First-principles data

Measurements on WO3 (phase not stated) find a Debye temperature of 380 K (1 to 55 K, calorimetric, heat capacity). DFT (r2SCAN) gives ReO3-type tungsten trioxide a VRH Poisson's ratio of 0.272, a longitudinal sound velocity v_l (polycrystalline) of 7.909 km/s, a transverse sound velocity v_t of the polycrystalline aggregate of 4.428 km/s and a Θ_D (elastic) of 613.5 K.

DFT (PBE) predicts that cubic Tl₂WCl₆ (thallium tungsten chloride) (Fm3̄m, #225) has a VRH Poisson's ratio of 0.326, a longitudinal sound velocity v_l (polycrystalline) of 1.958 km/s, a transverse sound velocity v_t of the polycrystalline aggregate of 0.994 km/s and a Θ_D (elastic) of 108.8 K.

DFT (r2SCAN) gives cubic MoPbO₃ a VRH Poisson's ratio of 0.382, a longitudinal sound velocity v_l (polycrystalline) of 5.506 km/s, a transverse sound velocity v_t of the polycrystalline aggregate of 2.407 km/s and a Θ_D (elastic) of 347.1 K.

In the lab, C (Fd-3m) shows a Poisson's ratio of 0.07 (diamond, indenter), a Knoop hardness of 8000 kgf/mm² (diamond, natural), a longitudinal speed of sound of 18000 m/s (diamond), a transverse speed of sound of 12300 m/s (diamond) and a Debye temperature of 2230 K (diamond, low-temperature value). WC gives cubic diamond (carbon) a VRH Poisson's ratio of 0.079, a Vickers hardness (empirical model) of 79.74 GPa, a longitudinal sound velocity v_l (polycrystalline) of 18.03 km/s, a transverse sound velocity v_t of the polycrystalline aggregate of 12.19 km/s and a Θ_D (elastic) of 2229 K.

When NbN (Fm-3m) is measured, the Poisson's ratio is 0.26 (sound velocity) and the Debye temperature is 363 K (calorimetric, heat capacity). When NbN (hexagonal epsilon-NbN, P63/mmc) is measured, the longitudinal speed of sound is 8.77 km/s (ceramic, 300 K, ultrasonic interferometry) and the transverse speed of sound is 4.91 km/s (ceramic, 300 K, ultrasonic interferometry). DFT (LDA) predicts that δ-niobium nitride has a VRH Poisson's ratio of 0.313, a longitudinal sound velocity v_l (polycrystalline) of 7.920 km/s, a transverse sound velocity v_t of the polycrystalline aggregate of 4.135 km/s and a Θ_D (elastic) of 630.2 K.

Experimentally, BP (F-43m) has a Poisson's ratio of 0.19, a Knoop hardness of 3200 kgf/mm² (cubic, 298 K) and a Debye temperature of 985 K. r2SCAN+D3(BJ) gives zinc-blende boron phosphide (F4̄3m, #216) a VRH Poisson's ratio of 0.120, a Vickers hardness (empirical model) of 26.67 GPa, a longitudinal sound velocity v_l (polycrystalline) of 11.66 km/s, a transverse sound velocity v_t of the polycrystalline aggregate of 7.667 km/s and a Θ_D (elastic) of 1106 K.

DFT (PBE) predicts that cubic Li-In compound LiIn (Pm3̄m, #221) has a VRH Poisson's ratio of 0.260.

When ZnO (P63mc) is measured, the longitudinal speed of sound is 6.4 km/s (300 K), the transverse speed of sound is 2945 m/s (single crystal, thickness shear mode) and the Debye temperature is 440 K (calorimetric, adiabatic calorimetry below 20 K). When ZnO (hexagonal, P63mc) is measured, the Poisson's ratio is 0.358 (polycrystal, 293 K). DFT (LDA) gives B3 zinc oxide a VRH Poisson's ratio of 0.386, a longitudinal sound velocity v_l (polycrystalline) of 6.035 km/s, a transverse sound velocity v_t of the polycrystalline aggregate of 2.602 km/s and a Θ_D (elastic) of 389.5 K.

rVV10 predicts that cubic palladium diselenide has a VRH Poisson's ratio of 0.404, a longitudinal sound velocity v_l (polycrystalline) of 3.902 km/s, a transverse sound velocity v_t of the polycrystalline aggregate of 1.568 km/s and a Θ_D (elastic) of 191.0 K.

In the lab, GaP (F-43m) shows a Knoop hardness of 8.34 GPa, a longitudinal speed of sound of 6.32 km/s (298 K) and a transverse speed of sound of 3.75 km/s. In the lab, GaP (cubic, F-43m) shows a Debye temperature of 445 K (300 K). In the lab, GaP (zincblende, F-43m) shows a Poisson's ratio of 0.307. DFT (PBEsol) gives cubic gallium phosphide (Pa3̄, #205) a VRH Poisson's ratio of 0.211, a Vickers hardness (empirical model) of 8.799 GPa, a longitudinal sound velocity v_l (polycrystalline) of 5.910 km/s, a transverse sound velocity v_t of the polycrystalline aggregate of 3.576 km/s and a Θ_D (elastic) of 446.2 K.

When AlSb (F-43m) is measured, the Poisson's ratio is 0.33 (zincblende), the Knoop hardness is 4 GPa, the longitudinal speed of sound is 4.85 km/s (298 K), the transverse speed of sound is 2.84 km/s and the Debye temperature is 292 K. optB88-vdW predicts that zinc-blende aluminum antimonide has a VRH Poisson's ratio of 0.241, a Vickers hardness (empirical model) of 4.570 GPa, a longitudinal sound velocity v_l (polycrystalline) of 4.671 km/s, a transverse sound velocity v_t of the polycrystalline aggregate of 2.727 km/s and a Θ_D (elastic) of 288.7 K.

Experimentally, TiC (Fm-3m) has a Poisson's ratio of 0.19 (bulk value), a longitudinal speed of sound of 10.12 km/s (ceramic, ultrasonic pulse-echo), a transverse speed of sound of 6.1 km/s (ceramic, 96% dense, pulse-echo ultrasonic) and a Debye temperature of 845 K (calorimetric, per gram-atom basis, average or preferred value, low-temperature heat capacity). DFT (LDA) gives cubic titanium carbide a VRH Poisson's ratio of 0.215, a longitudinal sound velocity v_l (polycrystalline) of 10.38 km/s, a transverse sound velocity v_t of the polycrystalline aggregate of 6.252 km/s and a Θ_D (elastic) of 964.1 K.

DFT (PBEsol) gives cubic Y-Ni-Bi compound YNiBi (F4̄3m, #216) (on the lattice of YPtBi) a VRH Poisson's ratio of 0.222, a longitudinal sound velocity v_l (polycrystalline) of 3.490 km/s, a transverse sound velocity v_t of the polycrystalline aggregate of 2.087 km/s and a Θ_D (elastic) of 236.8 K.

As measured, InN (wurtzite, P63mc) has a Debye temperature of 660 K (calorimetric, calorimetry). DFT (PBEsol) gives rock-salt InN (Fm-3m) a VRH Poisson's ratio of 0.255, a longitudinal sound velocity v_l (polycrystalline) of 6.123 km/s, a transverse sound velocity v_t of the polycrystalline aggregate of 3.510 km/s and a Θ_D (elastic) of 499.3 K.

Measurements on LaO (Fm-3m) find a Debye temperature of 305 K (polycrystal, calorimetric, normal-state heat capacity). DFT (PBEsol) predicts that cubic lanthanum monoxide (Fm3̄m, #225) has a VRH Poisson's ratio of 0.286, a longitudinal sound velocity v_l (polycrystalline) of 5.491 km/s, a transverse sound velocity v_t of the polycrystalline aggregate of 3.006 km/s and a Θ_D (elastic) of 392.0 K.

DFT (PBE) predicts that GeTiO3 (Pm-3m) has a VRH Poisson's ratio of 0.302, a longitudinal sound velocity v_l (polycrystalline) of 7.814 km/s, a transverse sound velocity v_t of the polycrystalline aggregate of 4.158 km/s and a Θ_D (elastic) of 609.2 K.